- Ti3Se5 (space group P-1, no. 2), V_Ti⁰ defect (site 3 of 4), 32-atom cell, Ti-rich: HSE (remark: doubtful: it includes the strain energy of another functional's geometry) E_f 3.4 eV
- NbZrPb2O6 (space group R3m, no. 160), Ag_Pb defect (site 1 of 2), 1 in 8: r²SCAN a 5.810 Å, unit-cell edge length c 14.31 Å, average distance from the dopant site to its 3 nearest neighbors 2.838 Å, relative variation of the volume per atom -1.018 %
- In2Ga2P3Sb (space group P3m1): r²SCAN (remark: doubtful) theoretical gap between the highest occupied and lowest unoccupied levels 0.028 eV
- Ba3ScNb2O9 (space group P-3m1), neutral Ba vacancy (site 2 of 2), 45-atom cell, from the pure elements: GGA-PBEsol E_f 3.2 eV
- Rb4CsBr5 (space group I4/mmm, no. 139): GGA-PBEsol (remark: doubtful) m_h* (harmonic average over directions) 1.500 m_e
- scheelite-type ScVO4 (space group I41/a), Ti substituting for V, 1 in 8: DFT-LDA (remark: doubtful: it includes the strain energy of another functional's geometry) substitution energy 0.3 eV
- SnVTi2 (space group P4/mmm, no. 123), (110) facet, 7.0 Å film: DFT-LDA WF 4.7 eV
- Al3N2P (space group Cmc21): GGA-PBEsol mean atomic volume 13 Å3/atom
- FeMn (space group P-6m2, no. 187), Cr_Fe defect, 1 in 18: BEEF-vdW near-Fermi-level density of states (DOS, window half-width ≈ 0.4 eV) 1.317 states/eV per atom
- SnZn2Cu4GeSeS3Te4 (space group Cm, no. 8): GGA-PBEsol alloy formation enthalpy from the Cm parent compounds Cu4Zn2Sn2SeS3Te4 and Cu4Zn2Ge2SeS3Te4 5.332 meV atom⁻¹
- SnCaSe2 (space group P4/mmm, no. 123): vdW-DF3-opt2 (remark: doubtful) alloy formation enthalpy from the Fm-3m parent compounds SnSe and CaSe 1.576 meV atom⁻¹
- lead(IV) oxide (PbO2) (space group Pnma, no. 62), Re_Pb defect, 1 in 8: HSE (remark: doubtful: it includes the strain energy of another functional's geometry) substitution energy -4.1 eV
- NiCu5 (space group P-3m1), (11-20) surface, 3.8 Å film: HSE (remark: doubtful: it includes the strain energy of another functional's geometry) specific surface energy 1.5 J m⁻²
- Ni4MoTiSi9 (space group Cm, no. 8): r²SCAN+rVV10 near-Fermi-level density of states (DOS, window half-width ≈ 0.4 eV) 0.363 states/eV per atom
- RbNa2Bi (space group Pmmn): GGA-PBEsol G_VRH 6.54 GPa, isotropic Young's modulus in the Voigt–Reuss–Hill (VRH) scheme 16.47 GPa, Poisson's ratio from the Hill-averaged bulk and shear moduli 0.260, polycrystalline longitudinal sound velocity 2.314 km s⁻¹, aggregate shear-wave velocity V_S 1.318 km s⁻¹, Debye temperature (elastic) 130.2 K
- Y6P5As (space group C2/m, no. 12), (010) facet, 17.9 Å film: GAM (remark: doubtful: it includes the strain energy of another functional's geometry) specific surface energy 1.4 J m⁻²
- Ga2Sr3GeSi (space group C2, no. 5), Sb_Ge defect, 1 in 5: DFT-LDA (remark: doubtful: it includes the strain energy of another functional's geometry) substitution energy -0.3 eV
- BiCu2La3O8 (space group P4mm, no. 99): GGA-PBEsol (remark: doubtful: the average over energy may be far from the value at the Fermi level itself, and can even change the other way) near-Fermi-level density of states (DOS, window half-width ≈ 0.4 eV) 0.289 states/eV per atom
- SrCaGa2 (space group Amm2): HSE12 theoretical VBM–CBM gap 0.0 eV
- SnAg2BeS4 (space group I-42m, no. 121), (100) facet, 7.9 Å film: mBEEF theoretical VBM–CBM gap 1.0 eV
- MnNi2Al3, (110) film, about 8 Å thick, with Zn for the outermost Al: r²SCAN near-Fermi-level density of states (DOS, window half-width ≈ 0.2 eV) 0.456 states/eV per atom, maximum spin magnetic moment on a single atom 4.206 Bohr magnetons
- Ti2CSb (space group R-3m, no. 166): PBEsol+U near-Fermi-level density of states (DOS, window half-width ≈ 0.4 eV) 0.801 states/eV per atom
- Zr2O (space group Pnnm): DFT-LDA (remark: doubtful: it includes the strain energy of another functional's geometry) ΔE_f -2.1 eV atom⁻¹
- HgMgTe2 (space group C2/c, no. 15), As_Te defect, 1 in 16: HSE (remark: doubtful: the cells may differ in a second way, such as a distortion that only some of them made, so their differences needn't come from the stated change) theoretical largest spacing between adjacent energy levels near the Fermi level 1.523 eV
- HfMoN (space group P3m1), C substituting for N, 1 in 9: GGA-PBEsol (remark: doubtful) substitution energy 1.0 eV
- tetragonal strontium titanium oxide, W_Sr defect, 1 in 8: r²SCAN (remark: doubtful: differences from other cells or methods may come from unequal k-meshes, smearings or other settings) maximum spin magnetic moment on a single atom 1.482 Bohr magnetons
- Ti2NbBa3O9 (space group P-3m1, no. 164), Nb_Ti⁰ defect, 30-atom cell, from the pure elements: PET-MAD-S 1.6 (machine-learned potential) E_f 1.6 eV
- Sn5Mg2 (space group P4/mbm, no. 127), (100) facet, 15.6 Å film: WC near-Fermi-level density of states (DOS, window half-width ≈ 0.2 eV) 0.433 states/eV per atom
- PdNi5Ti2 (space group I4/mmm, no. 139): RPA@r²SCAN ΔE_f -0.4 eV atom⁻¹
- ZnHg2Te3 (space group I-4m2, no. 119), (100) facet, 11.2 Å film: HSE conduction band minimum below the vacuum level 4.0 eV
- CsCl-type iron monosilicide: r²SCAN+rVV10 theoretical VBM–CBM gap 0.0 eV; vs measured: FeSi (phase not stated): band gap 0.05 eV (100 to 170 K, transport gap from intrinsic conductivity, intrinsic conductivity Arrhenius fit)
- zirconium(IV) selenide (ZrSe2) (space group P63mc, no. 186), two-dimensional (2D) nanosheet, 4 layers: HSE12 (remark: doubtful) ionisation energy 6.4 eV; vs measured: ZrSe2 (P-3m1): ionisation energy 6.12 eV (single crystal, (001) face, photoemission)